Calculated properties

r2SCAN+rVV10 predicts that CsTaWN4 [P-3m1, #164] has an energy of formation of -0.84 eV per atom.

r2SCAN+rVV10 predicts that Ag2CdGeS4 [Pna21, #33] has an energy of formation of -0.43 eV per atom.

r2SCAN+rVV10 predicts that LaYO2(CN2) [P21/m, #11] has a density of 4.72 g/cm³, an energy above competing phases of 11 meV/atom and a cohesive energy of 6.89 eV/atom.

r2SCAN gives a neutral titanium vacancy defect (Vac_Ti) in zinc titanium nitride [Pna21, #33] a change of the net moment by a vacancy of 0.00 μB.

r2SCAN predicts that Th2ZrO6 [C2/c] has a volume of 13.7 Å³ per atom.

r2SCAN+rVV10 predicts that BiScSe [P4/nmm, #129] has a shear modulus of 35 GPa and a Young's modulus of 87 GPa.

r2SCAN gives monoclinic Y2O3 [C2/m] (remark: without LO-TO splitting) a top optical phonon of 612 cm⁻¹. Measurements on Y2O3 (Ia-3) find a highest zone-centre phonon of 592 cm⁻¹ (powder, Raman).

r2SCAN+rVV10 predicts that the (101) surface of cesium tungstate [Pnma, #62] has a surface energy of 0.31 J/m².

r2SCAN gives the (100) surface of MgZr3N4 [I4/mmm, #139] an adsorption energy of whole H2O in r2SCAN of -0.65 eV.

r2SCAN gives the (211) surface of Zr4W3Re5 [Amm2, #38] a surface energy of 3.05 J/m².

r2SCAN predicts that Tl12Ti5O16 [I-43m, #217] has a theoretical least direct gap of 3.07 eV.

r2SCAN+rVV10 gives K2PbHgS4 [I-42m, #121] a net moment of 0.00 μB per atom.